Calculations on BaNiOSe (space group Cmcm) with PET-OMat-S (machine-learned potential) yield a volume of 21.4 Å³/atom.

With PBEsol, we obtain for FeMn₂Ni₄Pt (space group Pmm2) a volume of 11.4 Å³/atom.

Experiment gives SiC (P63mc) a volume of 10.36 Å³/atom (6-layer polytype, diffraction). With PBE, we obtain for 6H-SiC (space group P63mc) a volume of 10.5 Å³/atom.

With MACE-MPA-0 (machine-learned potential), we obtain for Li2NiCo3O8 (space group R3m) a volume of 9.5 Å³/atom.

Calculations on F₄MgNa₂ (space group I4/mmm) with PBE+D3(BJ) yield a volume of 12.7 Å³/atom.

Calculations on PdPt₃Si₄ (space group Pm) with PET-OMat-S (machine-learned potential) yield a volume of 15.3 Å³/atom.

In the lab, GeS2 (I-42d) shows a volume of 22.88 Å³/atom (diffraction). With vdW-DF-cx, we obtain for tetragonal GeS2 (space group I-42d) a volume of 22.6 Å³/atom.

Experimentally, unstrained CuNi2Sn (Fm-3m) has a volume of 13.05 Å³/atom (diffraction). Calculations on CuNi₂Sn (space group Ama2) (-0.5% biaxial strain in the (001) plane) with PBEsol yield a volume of 12.8 Å³/atom.

With PBE, we obtain for ordered Al₀.₇₅Ga₀.₂₅Bi (space group P-43m) (+0.5% biaxial strain in the (001) plane) a volume of 34.0 Å³/atom.

In the lab, unstrained SiO2 (P41212) shows a volume of 14.27 Å³/atom (diffraction). With PBEsol, we obtain for α-cristobalite SiO2 (space group P41212) (-2% uniaxial strain along [001]) a volume of 14.5 Å³/atom.

With PBE, we obtain for FeMn (space group P4/mmm) (remark: doubtful) a volume of 10.6 Å³/atom.

With MACE-MPA-0 (machine-learned potential), we obtain for ordered Mg₀.₅Zn₀.₅Te (space group P3m1) a volume of 32.3 Å³/atom.

With PET-OMAD-S+D3(BJ) (machine-learned potential), we obtain for MgO₃Pb (space group Pnma) (at 5 GPa) a volume of 11.6 Å³/atom.

With rev-vdW-DF2, we obtain for GaBNP (space group P-6m2) a volume of 17.6 Å³/atom.

Calculations on ordered SnZn₀.₅Cd₁.₅S₀.₅Se₂.₅ (space group P3m1) with RPBE yield a volume of 32.1 Å³/atom.

With PET-OMat-S (machine-learned potential), we obtain for NbO₆Zr₂ (space group P-3m1) (-1% biaxial strain in the (11-20) plane) a volume of 10.9 Å³/atom.